Calculated properties

[PBEsol] Ca2 O9 Sr1 Ti3 (#38): volume per atom = 11.6 Å3/atom
[MACE-MPA-0 (machine-learned potential)] Co3NiSi8 (Pm-3m): volume per atom = 13.0 Å3/atom
[non-SCC DFTB (tight binding)] alpha-quartz SiO2 (P3121), -0.75% biaxial strain in the (0001) plane: volume per atom = 12.1 Å3/atom; vs measured: unstrained SiO2 (P3221): volume = 12.55 Å³/atom (diffraction)
[PBE] Ge1 Si2 (#12): volume per atom = 21.4 Å3/atom